Computed values

Mg3Ag2Ga3 [Cmcm] was studied in r²SCAN, where its theoretical Eg equals 0.00 eV.
Rb2U(PO4)2 [P-3] was studied in HSE, where its theoretical Eg equals 3.46 eV.
Within HSE, KLu(C2O4)2·4H2O [I41/a] is found to have a theoretical Eg of 5.30 eV.
Within HSE, C8H11N3O3S [P-1] is found to have a theoretical Eg of 4.72 eV.
C18H13ClN2O2 [P-1] was studied in HSE, where its theoretical Eg equals 2.49 eV.
BaZnIn2Sn [I4mm] was studied in r²SCAN, where its theoretical Eg equals 0.00 eV.
Within HSE, Mg2TiO2(BO3) [Pbam] is found to have a theoretical Eg of 2.78 eV.
CaO [P63/mmc] was studied in HSE, where its theoretical Eg equals 5.09 eV. Experimentally, CaO (Fm-3m) has an optical gap of 6.9 eV (at an unstated temperature).
Within HSE, Na3PrY2Te6 [C2/m] (remark: 4f levels left out) is found to have a theoretical Eg of 1.79 eV.
Within HSE, FeCr2Te4 [C2/m] is found to have a theoretical Eg of 0.00 eV.
BiCdIrO6 [P-31c] was studied in HSE, where its theoretical Eg equals 0.82 eV.
Mn2Al3Si [Fd-3m] was studied in r²SCAN, where its theoretical Eg equals 0.00 eV.